According to PET-OMAD-S (machine-learned potential), a neutral Ti vacancy in Ba3TaTi2O9 (Cmmm) (30-atom cell, from the pure elements) has an energy of formation of 9.04 eV.

At the PW91 level, hcp aluminum(10-10) surface (P63/mmc, #194) (4.9 Å film) shows a density of electronic states g(E) within roughly 0.4 eV on either side of the Fermi level of 0.487 states/eV per atom.

At the DFT (PBEsol) level, a neutral Ta vacancy (14-fold site) in Ta3V (P2/m) (under -0.8% of biaxial strain in the (001) plane ({211} on the underlying cubic axes), 32-atom cell, Ta-rich) shows an energy of formation of 2.63 eV.

According to DFT (PBEsol), the (11-20) surface of HfTaSi2 (R-3m) (3.7 Å film) has a surface formation energy of 1.98 J/m².

According to DFT (PBEsol), monoclinic Pd2GeSi (P21, #4) has a heat of formation of -0.43 eV/atom.

According to DFT (PBEsol), orthorhombic TiNiGe2(100) surface (Pmn21, #31) (7.7 Å film) has a surface formation energy of 1.31 J/m².

According to HSE06@PBE, the (010) surface of Ge2N2O (Cmc21) (8.8 Å film) has a calculated bandgap of 2.78 eV.

At the PBE+D3(BJ) level, monoclinic Hf3ZrS8 (C2/m, #12) shows a volume of 21.7 A^3/atom.

At the r2SCAN meta-GGA level, a neutral missing Li atom (13-fold site) in α-LiH2N (32-atom cell) shows a net magnetic moment of the simulation cell (spin only) of 1 Bohr magnetons and a largest single-site spin moment (m_max) of 0.338 Bohr magnetons.

At the DFT (PBE) level, hexagonal Ta9Co2S6 (P-62m, #189) shows a heat of formation of -0.75 eV/atom.

At the DFT (PBEsol) level, an Al-on-Sn substitution in zincblende SnGe (6.25% Al) shows a lattice constant a of 6.084 Å, an average nearest-neighbor distance at the 4-coordinate dopant site of 2.502 Å and a ΔV_atom/V_atom of -1.234 %.

According to DFT (PBEsol), a neutral vanadium antisite on the Ta site in cubic TaV4Mo (F-43m, #216) (24-atom cell, from the pure elements) has an energy of formation of 0.73 eV.

At the DFT (PBEsol) level, a film, in (010) orientation, of PtNiSi2 (about 12 Å thick (on the ordered crystal's own axes), with Co for the outermost Pt) shows an electron work function of 4.71 eV.

At the DFT (PBE) level, the (0001) surface of RbMo3Te3 (P63/m) (9.1 Å film) shows a valence band maximum below the vacuum level of 4.26 eV.

According to PET-OMat-S (machine-learned potential), V3MoO8 (Immm) (remark: doubtful: it relaxed to a cell whose proportions differ from the given one's by over 8%) has a K_0 of 216 GPa.

At the WC level, tetragonal W2Mo(001) surface (I4/mmm, #139) (9.4 Å film) shows a density of electronic states g(E) within roughly 0.2 eV on either side of the Fermi level of 0.975 states/eV per atom.

According to optB86b-vdW, a neutral missing W atom in hexagonal tungsten disilicide (P6222, #180) (27-atom cell, W-rich) (remark: doubtful: it includes the strain energy of another functional's geometry) has an energy of formation of 1.92 eV.

At the DFT (PBEsol) level, a neutral Pb antisite on the Ge site (site 4 of 5) in orthorhombic PbGe7 (Pmm2, #25) (32-atom cell, Pb-rich) shows an energy of formation of 0.83 eV.

At the rev-vdW-DF2 level, a 2D sheet of monoclinic MoSSe (C2/m, #12) (2 layers) shows a valence band maximum below the vacuum level of 5.41 eV.

At the DFT (PBE) level, hexagonal Ti3Se4 (P63/m, #176) shows a density of electronic states g(E) within roughly 0.4 eV on either side of the Fermi level of 0.563 states/eV per atom.

According to DFT (PBEsol), a neutral missing Si atom (next to 4 Si) in tetragonal GeSi3 (P-4m2, #115) (64-atom cell, Si-rich) has an energy of formation of 3.46 eV.

According to HSE06 hybrid DFT, a neutral missing Al atom (site 3 of 3) in rhombohedral GaAl3O6 (R3, #146) (70-atom cell) has a calculated largest energy gap near the Fermi level of 4.995 eV, a calculated energy separation between the highest filled and lowest empty states of 0.370 eV, a net magnetic moment of the simulation cell (spin only) of 3 Bohr magnetons and a largest single-site spin moment (m_max) of 0.526 Bohr magnetons. When GaAl3O6 (alloy, R-3c) is measured, the band gap is 7.88 eV (film, XPS energy-loss onset).

At the DFT (PBEsol) level, neutral N at an interstitial site in rhombohedral CoPd (R-3m, #166) (32-atom cell) shows a largest displacement magnitude among host-lattice atoms of 0.138 Å.

According to DFT (PBE), orthorhombic Fe2Co(110) surface (Cmme, #67) (4.6 Å film) has a surface formation energy of 2.49 J/m².